PBEsol predicts that tetragonal Pb3Hf2S7 in I4/mmm has a calculated smallest direct gap of 1.157 eV.
HSE06 predicts that orthorhombic ordered Ba0.5Ca0.5Mg2As2 in Cmmm has a calculated smallest direct gap of 1.285 eV.
GW (G₀W₀@PBEsol) predicts that a two-dimensional structure of ScGeBiTe4 has a calculated smallest direct gap of 1.425 eV.
HSE06 predicts that orthorhombic diniobium pentoxide (Nb2O5) in Pmma (+1% biaxial strain in the (001) plane) has a calculated smallest direct gap of 3.325 eV. When unstrained Nb2O5 (orthorhombic, Pbam) is measured, the band gap is 3.5 eV.
evGW0@r2SCAN predicts that triclinic CdAuF5 in P-1 (-2.25% biaxial strain in the (001) plane, other dimensions held) has a calculated smallest direct gap of 6.879 eV.
r2SCAN+D3(BJ) predicts that monoclinic C4N4O4Ge in P2_1/c has a calculated smallest direct gap of 5.617 eV.
revM06 predicts that triclinic ZnInGaSe3Te in P1 has a calculated smallest direct gap of 3.425 eV.
SCAN gives monoclinic ordered In0.5Al0.5S in Cm (on the lattice of InAlSe2) a calculated smallest direct gap of 2.008 eV.
HSE06 predicts that monoclinic mercuric cyanamide (HgCN2) in P2_1/c (at 2 GPa) has a calculated smallest direct gap of 3.223 eV.
HSE06 predicts that KBe4As2P in R-3m (on the lattice of RbBe4As2P) has a calculated smallest direct gap of 1.514 eV.
rVV10 predicts that hexagonal neon (Ne) in P6_3/mmc (at 1.5 GPa) has a calculated smallest direct gap of 12.09 eV. Experiment gives Ne (fcc, Fm-3m) at ambient pressure a band gap of 21.7 eV.
MS-B86bl gives monoclinic SrTa2Sb2O11 in Cm a calculated smallest direct gap of 2.410 eV.
r2SCAN+D3(BJ) gives monoclinic C4H6N2Se3 in P2_1/c (on the lattice of C4H6N2S3) a calculated smallest direct gap of 2.421 eV.
GLLB-SC gives monoclinic ordered Ge0.5Sn0.5O2 in C2 (at 7.5 GPa) a calculated smallest direct gap of 3.685 eV.
DD-r2SCANH gives orthorhombic RbTiPO5 in Pna2_1 (at 2.5 GPa) a calculated smallest direct gap of 6.038 eV. As measured, RbTiPO5 (Pna21) at ambient pressure has an optical gap of 3.22 eV (along c, polarized transmission).
HSEsol predicts that orthorhombic Ga3AlNAs3 in Pmm2 has a calculated smallest direct gap of 0.585 eV.
HSE06 predicts that Ga6AsP5 in C222 (+0.8% uniaxial strain along [010]) has a calculated smallest direct gap of 2.180 eV.
HSE06+D3(BJ) predicts that trigonal diphosphorus triselenide (P2Se3) in P-3m1 (on the lattice of As2Se3) has a calculated smallest direct gap of 0.782 eV.
r2SCAN gives tetragonal Cs2HfBr5I in I4mm (-1% biaxial strain in the (110) plane) a calculated smallest direct gap of 3.090 eV.
PBEsol gives tetragonal Ga2S2Te in I4_1md (-3% biaxial strain in the (110) plane, other dimensions held) a calculated smallest direct gap of 1.914 eV.
evGW0@PBEsol gives CSe2 in Pa-3 (at 0.5 GPa) a calculated smallest direct gap of 4.345 eV.
evGW@r2SCAN predicts that monoclinic CHP5O3 in Cc has a calculated smallest direct gap of 2.252 eV.
CAM-B3LYP gives monoclinic ordered GeS1.5Se0.5 in Cm a calculated smallest direct gap of 5.678 eV.
DD-RSH-CAM predicts that C4S6 in P21/c (-2% biaxial strain in the (010) plane) has a calculated smallest direct gap of 3.285 eV.